When an aluminum dopant on a silicon site in Cu3Si2Sr (#194) (1 in 12) is calculated with HSE, the substitution energy E_sub is -0.16 eV. We ran HSE on C2MoNb2Ta (#156) and found that its density of states within about 0.4 eV of the Fermi energy is 0.284 states/eV per atom. When a gold dopant on a nickel site in BMg2Ni3 (#166) (1 in 12) is calculated with GGA-PBEsol, the density of states within about 0.4 eV of the Fermi energy is 0.447 states/eV per atom. When a sulfur dopant on an arsenic site in chalcopyrite cadmium germanium arsenide (1 in 16) is calculated with HSE, the calculated largest eigenvalue gap in the neighborhood of the Fermi level is 0.306 eV and the calculated energy separation between the highest filled and lowest empty states is 0.000 eV. As measured, undoped CdGeAs2 (I-42d) has a band gap of 0.57 eV.